- Al1 Ga1 In1 Sb3 (Cm, #8): DFT (PBE) hole effective mass (harmonic mean over directions) 0.061 m_e
- Ge2 Sb2 Se5 (Cm, #8): DFT (PBE) D_calc 5.353 g/cm^3, average nearest-neighbor distance ⟨d_NN⟩ 2.657 Å, a-axis length 12.89 Å, length of lattice vector b 5.737 Å, length of lattice vector c 9.069 Å, conventional unit-cell parameter β 133.5 deg
- C2 In2 Sc3 Sr3 (P-4m2, #115): PET-OMat-S (machine-learned potential) volume per atom 24.8 Å^3/atom
- As1 Br9 Cs3 Sb1 (P3m1, #156): DFT (PBE) calculated E_gap 2.04 eV
- γ-CuBr, (111) in-plane biaxial strain of +1%: r2SCAN meta-GGA volume per atom 22.8 Å^3/atom [experimental value: unstrained CuBr (F-43m): volume = 23.09 Å³/atom (diffraction)]
- S3 W1 (Pm-3m, #221): vdW-DF-C09 (remark: doubtful: it includes the strain energy of another functional's geometry) total energy with respect to the P4/nmm structure 21.87 meV atom⁻¹
- S1 Se2 Te1 Zn4 (C2/m, #12): PET-OMAD-S (machine-learned potential) bulk modulus B 68 GPa
- Pd1 Sb4 (Ccce, #68): r2SCAN meta-GGA near-Fermi-level density of states (DOS, window half-width ≈ 0.2 eV) 0.597 states/eV per atom